crystal  space group  method  volume [Å^3/atom]  expt.
Sr7CaBi12O38  R3  r²SCANh  15.6  -
monoclinic lithium oxalate (Li₂C₂O₄)  P2₁/c  r²SCAN+rVV10  9.3  -
CaRu4Bi12  Im-3  r²SCAN  27.1  -
tetragonal ScPt₆Sb  P4/mmm  r²SCAN  16.2  -
tetragonal Bi₇FeGa₁₆S₃₂  I4  r²SCAN  24.5  -
tetragonal Ba₂CuIrO₆  I4/m  r²SCAN  13.3  -
tetragonal Cd₃BeSe₄  I-42m  r²SCAN+rVV10  25.0  -
CrSi28C3  I-43m  B3LYP  18.5  -
orthorhombic carbon subsulfide (C₃S₂)  Cmce  r²SCAN+rVV10  20.4  -
monoclinic Zr₅O₂N₅  C2/m  r²SCAN  12.0  -
monoclinic Pb₃GeS₄  Pm  r²SCAN  25.6  -
orthorhombic SrGa₂Te₂Se₂  Cccm  HSE06  30.8  -
calcite-type gallium borate  -  PBEsol  8.6  volume = 8.53 Å³/atom (100 K, diffraction)
rhombohedral Bi₁₄Te₁₃Se₈  R-3  r²SCAN+rVV10  32.9  -
tetragonal CrCo₄  I4/m  r²SCAN  11.2  -
tetragonal calcium titanium oxide  -  r²SCAN+rVV10  11.1  volume = 11.76 Å³/atom (298 K, diffraction)
cubic La₃MgO  Pm-3m  r²SCAN+rVV10  26.5  -
rhombohedral Ba₁₅Zr₄Ti₁₂SnO₄₈  R3m  HSE06  13.4  -
tetragonal ScMgAl₂  P4/mmm  r²SCAN  18.6  -
TiOsCu  P63/mmc  r²SCAN  13.6  -
orthorhombic BeGeN₂  C222  r²SCAN  9.2  -
monoclinic Hg₃Se₂S  Cc  HSE06  28.2  -
triclinic Y₇Al₂₄VO₄₈  P1  r²SCAN  10.6  -
hexagonal Y₂InSe  P6₃/mmc  r²SCAN  26.9  -